Calculated properties

When CsTl4I5 in P4/m is calculated with HSE06, the theoretical smallest direct gap is 3.19 eV.
When CsMnCl3 in R-3m is calculated with r²SCAN+U, the theoretical smallest direct gap is 4.54 eV.
We ran HSE06 on Li5AlO4 in Pmmn and found that its theoretical smallest direct gap is 6.81 eV.
When Ra2CaBr6 in P21/c is calculated with HSE06, the theoretical smallest direct gap is 5.44 eV.
When K2Zn2W3O12 in P1 is calculated with HSE06, the theoretical smallest direct gap is 5.74 eV.
When TaMoO4 in I4_1md is calculated with r²SCAN+U, the theoretical smallest direct gap is 2.23 eV.
When Tl2TiF6 in P-3m1 is calculated with HSE06, the theoretical smallest direct gap is 5.79 eV, the mass per unit volume is 6.09 g cm⁻³ and the energy relative to competing phases is -20 meV/atom.
Experiment gives TmVO4 (I41/amd) a band gap of 3.7 eV (optical measurement). We ran PBE on scheelite TmVO4 (remark: 4f levels left out) and found that its theoretical smallest direct gap is 2.59 eV.